Simulation summary

According to AM05, magnesium silicon nitride (space group R3m) has an atomic volume of 11.0 Å³/atom.
At the PBE+D3 level, rock-salt SrTe (space group Fm-3m) shows an atomic volume of 36.9 Å³/atom.
At the PBEsol level, InPdCs (space group F-43m) (at 1.5 GPa) shows an atomic volume of 31.1 Å³/atom.
According to GFN1-xTB (tight binding), InGa<sub>3</sub>O<sub>6</sub> (space group Cm) (at 4 GPa) has an atomic volume of 11.9 Å³/atom.
At the rSCAN level, platinum shows an atomic volume of 15.3 Å³/atom. As measured, Pt (Fm-3m) has a volume of 15.09 Å³/atom (diffraction).
At the r2SCAN+rVV10 level, SnGeTe<sub>4</sub> (space group P-3m1) shows an atomic volume of 29.0 Å³/atom.
At the MEAM (force field) level, CuNi<sub>2</sub> (space group I4/mmm) shows an atomic volume of 11.2 Å³/atom.
At the PBE+rVV10L level, trigonal tellurium (space group P3<sub>1</sub>21) (+1.5% uniaxial strain along [11-20]) shows an atomic volume of 33.6 Å³/atom. In experiments on unstrained Te (P3121), the volume is 33.94 Å³/atom (diffraction).
At the PET-MAD-S 1.6 (machine-learned potential) level, Ga<sub>5</sub>N<sub>2</sub>As<sub>3</sub> (space group Imm2) shows an atomic volume of 17.5 Å³/atom.
According to GFN1-xTB (tight binding), rock salt indium mononitride has an atomic volume of 14.3 Å³/atom. In experiments on InN (P63mc), the volume is 15.39 Å³/atom (diffraction).
At the SevenNet-l3i5 (machine-learned potential) level, spinel ZnGa2O4 (space group Fd-3m) shows an atomic volume of 10.8 Å³/atom.
At the LDA level, AlInPAs (space group Pmm2) shows an atomic volume of 23.5 Å³/atom.
According to PBEsol, GeSiO4 (space group C2) (+3% uniaxial strain along [001]) has an atomic volume of 16.6 Å³/atom.
According to PBEsol, InSc<sub>2</sub>YN<sub>4</sub> (space group I-4m2) (-2% uniaxial strain along [110]) has an atomic volume of 12.2 Å³/atom.
According to SevenNet-l3i5 (machine-learned potential), WZrYbO<sub>6</sub> (space group P4mm) has an atomic volume of 14.1 Å³/atom.
At the rev-vdW-DF2 level, NiIrGeSi (space group Pm) (-1.5% biaxial strain in the (001) plane) shows an atomic volume of 13.9 Å³/atom.